DFT results

We ran SCAN on monoclinic tungsten rhenium oxide W₃ReO₁₂ (#8) (at p = 5 GPa) and found that its atomic volume is 13.4 Å3/atom.

We ran PBEsol on rock-salt InAs (#225) and found that its atomic volume is 22.6 Å3/atom. Experiment gives InAs (F-43m) a volume of 27.79 Å³/atom (diffraction).

When zinc-blende CuCl (#216) is calculated with GW (G0W0@PBE), the calculated direct gap Eg,dir is 1.231 eV. When it is measured, the band gap is 3.4 eV (0 K).

When orthorhombic strontium vanadium tin silicide SrVSn₂Si₂ (#38) is calculated with PBEsol, the N(E) within ~0.2 eV of EF is 0.644 states/eV per atom, the electron spin polarization in an energy window around EF is 41.83 % and the largest atomic spin magnetic moment is 2.218 μB.

We ran PBEsol on monoclinic lanthanum scandium tantalum oxide LaScTa₂O₈ (#8) (+2% uniaxial deformation along [100]) and found that its strain energy Es is 1.443 meV/atom and its stress along the uniaxial loading direction (positive for tension) is 2.054 GPa.

We ran PBEsol on tetragonal BaIrAgIn₂ intermetallic (#107) and found that its formation energy from the elements is -0.22 eV/atom.

We ran PBEsol on rhombohedral Hf₄VCN₄ (#160) and found that its density is 12.63 g/cm³, its average nearest-neighbor distance ⟨dNN⟩ is 2.206 angstrom, its lattice parameter along the a axis is 3.160 angstrom, its lattice parameter c is 38.00 angstrom and its average V-site bond length (6 nearest neighbors) is 2.143 angstrom.

When trigonal B₂AlAsSb₂ (#156) is calculated with PBEsol, the C33 is 206.7 GPa, the C44 is 50.47 GPa and the reciprocal of the direction-averaged inverse hole effective mass is 0.231 mₑ.